Computed values

W2OsB2 (Pnnm), compare: mixture
functional: LDA
volume in LDA: 10.88 Å³ per atom
formation energy in LDA: -0.298 eV per atom

rock salt titanium nitride (Fm-3m, cubic), compare: elements
functional: LDA
volume in LDA: 9.07 Å³ per atom
formation energy in LDA: -2.147 eV per atom
lab value: volume = 9.49 Å³/atom (diffraction), formation enthalpy = -338 kJ/mol, or -1.75 eV/atom (rock-salt (B1), 293 K)

hollandite-type KRu₄O₈, compare: elements
functional: LDA
volume in LDA: 11.09 Å³ per atom
formation energy in LDA: -1.401 eV per atom
largest moment on an atom in LDA: 0.00 μB
lab value: volume = 11.72 Å³/atom (diffraction)

Cr3GaN (P-4m2), compare: elements
functional: LDA
volume in LDA: 10.50 Å³ per atom
formation energy in LDA: -0.441 eV per atom
largest moment on an atom in LDA: 0.00 μB

cubic Li₂RhGa (F-43m, cubic), compare: elements
functional: LDA
volume in LDA: 12.43 Å³ per atom
formation energy in LDA: -0.503 eV per atom
lab value: volume = 13.72 Å³/atom (diffraction)

orthorhombic LaCo₅Ge₃ (Cmcm, orthorhombic), compare: mixture
functional: LDA
volume in LDA: 13.91 Å³ per atom
formation energy in LDA: -0.411 eV per atom
largest moment on an atom in LDA: 0.45 μB

cubic antiperovskite Ca₃AuN, compare: mixture
functional: LDA
volume in LDA: 20.76 Å³ per atom
formation energy in LDA: -0.908 eV per atom
lab value: volume = 22.42 Å³/atom (diffraction)

monoclinic Cr₅S₈ (C2/m, monoclinic), compare: elements
functional: LDA
volume in LDA: 14.15 Å³ per atom
formation energy in LDA: -0.790 eV per atom
largest moment on an atom in LDA: 1.80 μB

monoclinic Hf₂Ta₂C₃ (C2/m, monoclinic), compare: mixture
functional: LDA
volume in LDA: 12.78 Å³ per atom
formation energy in LDA: -0.852 eV per atom

rhombohedral ZnAlPS (R3m, rhombohedral), compare: mixture
functional: LDA
volume in LDA: 19.29 Å³ per atom
formation energy in LDA: -0.732 eV per atom

rhombohedral La₂ZnNiO₆ (R-3, rhombohedral), compare: mixture
functional: LDA
volume in LDA: 10.96 Å³ per atom
formation energy in LDA: -2.610 eV per atom

tetragonal TiSn₂O₄ (P4₂/mbc, tetragonal), compare: mixture
functional: LDA
volume in LDA: 14.68 Å³ per atom
formation energy in LDA: -2.312 eV per atom

trigonal Mg₂In₂Se₅ (P-3m1, trigonal), compare: mixture
functional: LDA
volume in LDA: 24.51 Å³ per atom
formation energy in LDA: -0.838 eV per atom

rhombohedral Ga₂Hf₅N₃ (R-3m, rhombohedral), compare: mixture
functional: LDA
volume in LDA: 14.00 Å³ per atom
formation energy in LDA: -1.486 eV per atom

CaPd4Te2 (P42/mnm), compare: mixture
functional: LDA
volume in LDA: 18.65 Å³ per atom
formation energy in LDA: -0.659 eV per atom